DFT results

According to hybrid DFT (HSE06), C<sub>17</sub>H<sub>14</sub>ClFN<sub>2</sub>O (P-1, No. 2) has a calculated band-gap energy of 3.68 eV.

At the hybrid DFT (HSE06) level, C<sub>12</sub>H<sub>8</sub>O<sub>2</sub>S (P2<sub>1</sub>, No. 4) shows a calculated band-gap energy of 4.03 eV.

At the hybrid DFT (HSE06) level, RhTaO4 (P2/c) shows a calculated band-gap energy of 2.31 eV.

At the hybrid DFT (HSE06) level, Gd<sub>3</sub>O<sub>24</sub>Y<sub>13</sub> (C2, No. 5) shows a calculated band-gap energy of 5.50 eV.

At the DFT (r2SCAN) level, As<sub>2</sub>NV<sub>4</sub> (Pbam, No. 55) shows a calculated band-gap energy of 0.00 eV.

At the r2SCAN+U+rVV10 level, Cl<sub>6</sub>InMnNa<sub>2</sub> (R3, No. 146) shows a calculated band-gap energy of 0.00 eV.

At the r2SCAN+rVV10 level, Br<sub>4</sub>MgSr (P2/m, No. 10) shows a calculated band-gap energy of 4.30 eV.

At the hybrid DFT (HSE06) level, Ag<sub>2</sub>RbS<sub>6</sub>U<sub>2</sub> (P-1, No. 2) shows a calculated band-gap energy of 0.40 eV.

At the hybrid DFT (HSE06) level, Ag<sub>2</sub>F<sub>14</sub>ZnZr<sub>2</sub> (C2/m, No. 12) shows a calculated band-gap energy of 2.96 eV.

At the hybrid DFT (HSE06) level, As<sub>2</sub>BiSr<sub>4</sub> (I-42d, No. 122) shows a calculated band-gap energy of 0.00 eV.

At the hybrid DFT (HSE06) level, AgZn2WO6 (C2/m) shows a calculated band-gap energy of 1.87 eV.

According to hybrid DFT (HSE06), C3H5N2O4PZn (P21/c) has a calculated band-gap energy of 5.96 eV.

At the r2SCAN+U level, Ca2FeNb2O8 (C2/c) shows a calculated band-gap energy of 2.30 eV.

At the GW (G0W0@r2SCAN) level, AsHgP (R3m, No. 160) shows a calculated band-gap energy of 0.99 eV.

According to r2SCAN+rVV10, Cl<sub>2</sub>Cs<sub>2</sub>I<sub>4</sub>Te (I4/mmm, No. 139) has a calculated band-gap energy of 1.58 eV.

At the hybrid DFT (HSE06) level, MnNb<sub>3</sub>O<sub>6</sub> (C2/m, No. 12) shows a calculated band-gap energy of 0.38 eV.

At the hybrid DFT (HSE06) level, Cs2PbCe2Se6 (C2/m) shows a calculated band-gap energy of 1.64 eV.

According to hybrid DFT (HSE06), Cs3AlTi2O7 (C2/c) has a calculated band-gap energy of 5.91 eV.

According to hybrid DFT (HSE06), Ca<sub>3</sub>N<sub>3</sub>V (Cmcm, No. 63) has a calculated band-gap energy of 1.89 eV.

At the hybrid DFT (HSE06) level, MgRu2Si (Fm-3m) shows a calculated band-gap energy of 0.00 eV.

At the hybrid DFT (HSE06) level, K<sub>3</sub>LaPu<sub>2</sub>Se<sub>6</sub> (C2/m, No. 12) shows a calculated band-gap energy of 2.56 eV.

At the hybrid DFT (HSE06) level, MgS<sub>14</sub>Sn<sub>2</sub>Y<sub>6</sub> (P3, No. 143) shows a calculated band-gap energy of 2.85 eV.

According to r2SCAN+U, CrVO4 (Imma) has a calculated band-gap energy of 1.06 eV. Experiment gives CrVO4 (Cmcm) an optical gap of 2.62 eV (from a Tauc plot for direct transitions, at room temperature, by optical absorption, on a pressed polycrystalline pellet).

According to hybrid DFT (HSE06), CaNiO<sub>8</sub>S<sub>2</sub> (C2/m, No. 12) has a calculated band-gap energy of 5.63 eV.

At the hybrid DFT (HSE06) level, PrTbYb2S6 (P21/m) (remark: 4f levels left out) shows a calculated band-gap energy of 1.51 eV.

According to DFT (r2SCAN), CGe<sub>3</sub>Pr<sub>5</sub> (P6<sub>3</sub>/mcm, No. 193) (remark: 4f levels left out) has a calculated band-gap energy of 0.00 eV.

According to DFT (r2SCAN), Ag<sub>3</sub>F<sub>7</sub>Tl (Cm, No. 8) has a calculated band-gap energy of 0.00 eV.

At the hybrid DFT (HSE06) level, C<sub>9</sub>H<sub>27</sub>Ge<sub>4</sub> (R-3, No. 148) shows a calculated band-gap energy of 5.13 eV.

At the hybrid DFT (HSE06) level, CaTiSb(PO4)3 (R3c) shows a calculated band-gap energy of 3.65 eV.

According to hybrid DFT (HSE06), Cs2AcCo2O6 (R-3m) has a calculated band-gap energy of 0.00 eV.

At the DFT (r2SCAN) level, Y3Ru2Sn7 (Cmmm) shows a calculated band-gap energy of 0.00 eV.

According to hybrid DFT (HSE06), AlBa<sub>2</sub>LiSi<sub>2</sub> (Ibam, No. 72) has a calculated band-gap energy of 0.00 eV.